Calculated properties

Within r²SCAN+rVV10, Gd2Mn2I [Cmcm] is found to have a net spin moment of 0.00 μB per atom.
Within r2SCAN, trigonal LaAgTe2 [P-3m1, no. 164] is found to have a net spin moment of 0.00 μB per atom.
triclinic Na4CuF6 [P-1, no. 2] was studied in HSE06, where its largest atom-resolved magnetic moment equals 0.81 μ_B, its saturation magnetization equals 0.08 T and its E(lowest non-FM order) − E(FM) equals 0.0 meV per magnetic atom.
KCoMn2O6 [C2/m] was studied in r²SCAN+U, where its calculated bandgap energy equals 2.53 eV.
Within HSE06, Cs5Al2F11 [P4mm] is found to have a calculated bandgap energy of 6.43 eV.
rhombohedral Hf8B3Te6 [R-3m, no. 166] was studied in r²SCAN+rVV10, where its formation enthalpy equals -0.85 eV per atom.
In experiments on CaCr2O4 (Pnma), the ordered moment is 2.88 μB (for Cr, 1.5 K, neutron powder diffraction). Within r²SCAN+U, CaCr2O4 [P2/c] is found to have a largest atom-resolved magnetic moment of 2.40 μ_B, a saturation magnetization of 0.00 T and an E(lowest non-FM order) − E(FM) of -35 meV per magnetic atom.
orthorhombic CuPdO2 [Pmna, no. 53] was studied in r2SCAN, where its average volume per atom equals 11.6 Å³ per atom.
Within r2SCAN, orthorhombic KCuHfS3 [Cmcm, no. 63] (species: K, start: crystal) is found to have an energy to give off solid K of 2.89 eV per K atom and a first-stage gravimetric potassium release capacity of 10.4 %.
Measurements on VF3 (R-3c) find a volume of 12.95 Å³/atom (diffraction). Within r2SCAN, hexagonal VF3 [P6/mmm, no. 191] is found to have an average volume per atom of 15.5 Å³ per atom.
Ti2CrH6 [P-3m1] was studied in PBE, where its calculated bandgap energy equals 0.00 eV.
Within r2SCAN, orthorhombic SmFeN2 [Cmcm, no. 63] is found to have an average volume per atom of 13.3 Å³ per atom.
As measured, Sr2FeTaO6 (alloy, Pnma) has a band gap of 2.08 eV (nanostructure, diffuse reflectance). Within r²SCAN+U, tetragonal Sr2FeTaO6 [P4/mmm, no. 123] is found to have a calculated bandgap energy of 0.86 eV.
Measurements on Na2Ca2(CO3)3 (Amm2) find a density of 2.63 g/cm³ (shortite). Within r2SCAN, shortite Na2Ca2(CO3)3 is found to have a mass per unit volume of 2.64 g cm⁻³, an E_hull (compound itself excluded from the hull) of -16 meV per atom and a cohesive energy of 5.66 eV per atom.
Within r²SCAN+rVV10, tetragonal Mn3Rh4Bi [I4/mmm, no. 139] is found to have a formation enthalpy of -0.37 eV per atom.
Th2C2Br [C2/m] was studied in PBE, where its formation enthalpy equals -0.74 eV per atom.
In the lab, BiI3 (rhombohedral R-3) shows an optical gap of 1.67 eV (single crystal). orthorhombic BiI3 [Pnma, no. 62] was studied in r²SCAN+D4, where its calculated bandgap energy equals 2.25 eV.
hexagonal CsScBr3 [P6_3/mmc, no. 194] was studied in r²SCAN+rVV10, where its formation enthalpy equals -1.92 eV per atom.
hexagonal Pt2B [P6_3/mmc, no. 194] was studied in r2SCAN, where its formation enthalpy equals -0.19 eV per atom.
Measurements on MnScO3 (hexagonal, LuMnO3 type, P63cm) find a density of 4.48 g/cm³ (X-ray). Within r²SCAN+U, MnScO3 [R3] is found to have a mass per unit volume of 4.51 g cm⁻³.
C6P2O5 [C2] was studied in r²SCAN+rVV10, where its net spin moment equals 0.00 μB per atom.
Within r²SCAN+rVV10, Li3CaMnN3 [R-3] is found to have a mass per unit volume of 3.07 g cm⁻³, an E_hull (compound itself excluded from the hull) of -30 meV per atom and a cohesive energy of 3.96 eV per atom.
NiPd2Au [P4/mmm] was studied in r2SCAN, where its mass per unit volume equals 13.24 g cm⁻³, its E_hull (compound itself excluded from the hull) equals 76 meV per atom, its cohesive energy equals 4.06 eV per atom and its DOS at the Fermi level equals 0.75 per eV per atom.
cubic ScHfAl4 [F-43m, no. 216] was studied in r2SCAN, where its compression modulus equals 112 GPa.
Within r2SCAN, trigonal LiFeSe2 [P3m1, no. 156] is found to have a largest atom-resolved magnetic moment of 3.51 μ_B, a saturation magnetization of 0.00 T and an E(lowest non-FM order) − E(FM) of -229.5 meV per magnetic atom.
Measurements on ZnF2 (P42/mnm) find a density of 4.95 g/cm³ (298 K) and a cohesive energy of 244.8 kcal/mol (experimental atomization energy per formula unit). Within PBE, cubic ZnF2 [Fd-3m, no. 227] is found to have a mass per unit volume of 1.98 g cm⁻³ and a cohesive energy of 3.34 eV per atom.
Within r2SCAN, Li2PdO2 [Immm] is found to have a modulus of rigidity (G) of 49 GPa and an E of 126 GPa.
hexagonal Ba4Cd3O4S3 [P6_3mc, no. 186] was studied in r2SCAN, where its valence-band-edge weight projected onto oxygen p orbitals equals 78 %.
Experimentally, MnO2 (rutile, P42/mnm) has a density of 5.026 g/cm³. Within r²SCAN+U, cubic MnO2 [Fd-3m, no. 227] is found to have a mass per unit volume of 4.40 g cm⁻³.
orthorhombic Sr2MnInO5 [Ima2, no. 46] was studied in r2SCAN, where its largest altermagnetic band splitting equals 0.12 eV, its mean altermagnetic band splitting equals 0.009 eV and its energy of the lowest non-altermagnetic order relative to the lowest altermagnetic order equals 5.5 meV per magnetic atom.
rhombohedral FeCrF6 [R-3, no. 148] (start: r²SCAN) was studied in DFT (r²SCAN), where its band gap of the r2SCAN starting point for G0W0 equals 1.60 eV.
monoclinic Li5Ni2F12 [C2, no. 5] was studied in r²SCAN+U (remark: the magnetic order is undecided), where its largest atom-resolved magnetic moment equals 0.92 μ_B, its saturation magnetization equals 0.07 T and its E(lowest non-FM order) − E(FM) equals 0.0 meV per magnetic atom.